Calculated properties

Q: What does RS-DDH give for orthorhombic CsRbLi$_{2}$Hg$_{2}$S$_{4}$ [Cmm2]?
A: The calculated direct band gap is 4.484 eV.

Q: What does r2SCAN+D4 give for Al5P3Sb2 [I-4m2]?
A: The calculated direct band gap is 1.032 eV.

Task: estimate the PBEsol0 result for orthorhombic CdHgSTe [Pmm2] (-0.8% biaxial strain parallel to (001)) (remark: doubtful: the run may have ended in a false, metastable or unconverged electronic or spin state).
Answer: calculated direct band gap 0.211 eV

Q: What does DFT-PBEsol give for triclinic RuSn$_{4}$P$_{4}$ [P1]?
A: The calculated direct band gap is 0.622 eV.

Q: What does DFT-HSE06 give for triclinic HgGaAlS$_{3}$Se [P1] (-1% biaxial strain parallel to (010))?
A: The calculated direct band gap is 2.560 eV.

Task: estimate the DFT-HSE06 result for tetragonal Ga$_{5}$NAs$_{4}$ [I$\bar{4}$].
Answer: calculated direct band gap 1.168 eV

Q: What does DFT-r2SCAN give for weberite-type Y$_{3}$TaO$_{7}$ [C222$_{1}$]?
A: The calculated direct band gap is 4.343 eV.

Q: What does GW (G0W0 from r2SCAN) give for orthorhombic Al$_{3}$PAsSb [C222]?
A: The calculated direct band gap is 1.747 eV.

Q: What does DFT (LDA) give for rhombohedral RbIrSe$_{2}$ [R3m]?
A: The calculated direct band gap is 0.936 eV.

Task: estimate the evGW0@r2SCAN result for tetragonal B$_{2}$NP [P$\bar{4}$m2].
Answer: calculated direct band gap 2.439 eV

Task: estimate the DFT-r2SCAN result for tetragonal RbIn$_{4}$I$_{5}$ [I4/m] (+0.75% biaxial strain parallel to (001)).
Answer: calculated direct band gap 2.062 eV

Q: What does GW (G0W0 from r2SCAN) give for tetragonal ZnIn$_{2}$Se$_{4}$ [P$\bar{4}$2m] (+1% biaxial strain parallel to (001))?
A: The calculated direct band gap is 1.982 eV.
In the lab, unstrained ZnIn2Se4 (alloy, I-42m) shows a smallest direct gap of 1.82 eV.

Task: estimate the DFT-HSE06 result for GaSb (+1% biaxial strain parallel to (001)).
Answer: calculated direct band gap 0.632 eV, E$_{strained}$ − E$_{unstrained}$ 1.446 meV per atom and average in-plane stress (tensile positive) 0.904 GPa
Experimentally, unstrained GaSb (zinc-blende, F-43m) has a band gap of 0.68 eV (direct).

Q: What does TASK give for monoclinic LiNbF$_{6}$ [C2/m]?
A: The calculated direct band gap is 6.697 eV.

Task: estimate the GW (G0W0 from r2SCAN) result for orthorhombic SnSi$_{3}$ [Pmmn] (-0.75% biaxial strain parallel to (010)).
Answer: calculated direct band gap 0.987 eV

Task: estimate the DFT-HSE06 result for trigonal GeSi$_{2}$ [P$\bar{3}$m1] (+3% biaxial strain parallel to (0001)).
Answer: calculated direct band gap 1.189 eV

Q: What does DFT-r2SCAN give for Na2Ga2S2TeSe [Pm]?
A: The calculated direct band gap is 1.501 eV.

Task: estimate the DD-r2SCANH result for K2BaSrSb2 [P-4m2].
Answer: calculated direct band gap 2.386 eV

Q: What does rev-vdW-DF2 give for Hf3PbO8 [Immm]?
A: The calculated direct band gap is 1.092 eV.

Task: estimate the DD-r2SCANH result for NaInSe2 [I-42d] (on the lattice of NaGaSe2).
Answer: calculated direct band gap 3.215 eV

Task: estimate the DFT-PBEsol result for LiF.
Answer: calculated direct band gap 9.088 eV
When it is measured, the band gap is 13.7 eV (single crystal, optical absorption).

Q: What does DFT-HSE06 give for monoclinic K$_{3}$In$_{2}$I$_{5}$ [C2/m] (same cell size and shape as Tl$_{3}$In$_{2}$I$_{5}$)?
A: The calculated direct band gap is 3.133 eV.

Q: What does DFT-HSE06 give for Cu2HgZrSe2Te2 [Fmm2]?
A: The calculated direct band gap is 1.067 eV.

Task: estimate the PBE0-1/3 result for cubic Cs$_{2}$LiAlCl$_{6}$ [Fm$\bar{3}$m].
Answer: calculated direct band gap 6.801 eV